DFT (PBEsol) predicts that monoclinic MgV$_2$O$_6$ (C2/m) (4 GPa) has a hole conductivity effective mass (directional harmonic mean) of 1.837 m₀.
Measurements on SiC (R3m) find a volume of 10.35 Å³/atom (diffraction). DFT (PBE) gives hexagonal SiC (P6$_3$/mmc) a volume of 8.5 Å³/atom.
PBE+D3(BJ) predicts that trigonal CdZnO$_2$ (P3m1) (uniaxially strained by -1% along [0001]) (remark: doubtful: so small a gap may close between the k-points) has a computed VBM–CBM gap of 0.05 eV.
DFT (r2SCAN) predicts that monoclinic Ti$_3$MoSi$_3$Ge (Pm) (uniaxially strained by -1% along [100]) has a volume of 14.7 Å³/atom.
DFT (PBEsol) gives monoclinic TaMo$_2$CN$_2$ (Cm) (ε$_{biax}$ = +0.8% in the (100) plane) a computed VBM–CBM gap of 0.00 eV.
MS2 gives rhombohedral NaLiTa$_2$O$_6$ (R3) (uniaxially strained by +1.5% along [0001]) a computed VBM–CBM gap of 3.50 eV.
WC gives an atomically thin sheet of WSSe (+1% uniaxial strain along the shortest lattice vector) an electron affinity of 3.83 eV.
When unstrained AlAs (F-43m) is measured, the volume is 22.67 Å³/atom (diffraction). GFN1-xTB (tight binding) predicts that rock-salt AlAs (Fm-3m) (+3% biaxial strain in the (001) plane) has a volume of 17.4 Å³/atom.
DFT (r2SCAN) predicts that TaMoIrCo5 (Amm2) (+3% biaxial strain in the (001) plane, other dimensions held) (remark: doubtful) has a net magnetic moment μ of 0.51 μB/atom.
DFT (PBEsol) gives rhombohedral HfTa$_3$O$_8$ (R$\bar{3}$) a mean density of states in a window of roughly ±0.4 eV centred on E$_F$ of 0.649 states/eV per atom.
DFT (PBE) predicts that cubic Sr2RuSnO6 (No. 225) has a lattice parameter along the a axis of 8.090 angstrom, a density of 6.159 g/cc and a mean distance to the closest neighbouring atom of 2.175 angstrom.
PBE+rVV10L predicts that an atomically thin sheet of Mo$_2$SSe$_3$ (+2.25% in-plane biaxial strain) (remark: doubtful) has an ionisation energy of 5.39 eV.
CHGNet 0.3.0 (machine-learned potential) gives WC-type TaN an elastic stiffness coefficient c$_{44}$ of 76.74 GPa, a ν$_{VRH}$ of 0.388, a polycrystalline longitudinal elastic wave velocity v$_l$ of 5.366 km/s, a v$_t$ (polycrystal) of 2.300 km/s and a Θ$_D$ (elastic) of 348.9 K.
When unstrained SiO2 (P42/mnm) is measured, the optical gap is 8.75 eV (single crystal, 290 K, optical absorption threshold). GW (G₀W₀@PBE) predicts that stishovite (SiO2) (P42/mnm) (+2.4% shear strain between [001] and [100]) has a computed E$_g$^dir of 7.533 eV.
DFT (PBEsol) gives rhombohedral Ag$_2$TaSbO$_6$ (R$\bar{3}$) (+3.6% [1$\bar{1}$00]/[0001] shear strain) an average electron effective mass of 0.29 m₀.
DFT (PBEsol) predicts that cubic Pb$_2$HfZrO$_6$ (Fm$\bar{3}$m) has a volume of 14.1 Å³/atom.